1. rutile NbO2 (space group P42/mnm): PBE electronic DOS in a window of about ±0.2 eV centered on the Fermi energy 0.521 states/eV per atom
2. Al4TeSe2S, two-dimensional (2D) nanosheet, +3% in-plane biaxial strain: PBE (remark: doubtful) E_vac − E_VBM 5.66 eV
3. KSbP2O8 (space group #148): PBE cell volume per atom 14.8 Å³ per atom
4. TiWCo4 (space group F-43m): PBEsol net magnetic moment μ 0.28 Bohr magnetons per atom
5. Ga4InP5 (space group #160), P = 1.5 GPa: SCAN cell volume per atom 20.9 Å³ per atom
6. Ag2AsO3F (space group C2/c): PBEsol shortest center-to-vertex distance in the Ag coordination polyhedron 2.293 Å, first-shell Ag bond distance (max.) 2.695 Å
7. CrScMg4O7 (space group #194): PBE+U length of lattice vector a 3.317 Å, lattice constant c 32.65 Å
8. GaAlO3 (space group R3), +1% biaxial strain in the (0001) plane: PBE calculated bandgap energy 3.77 eV; vs experimental value: GaAlO3 (alloy, R-3c): band gap = 6.45 eV (film, XPS energy-loss onset)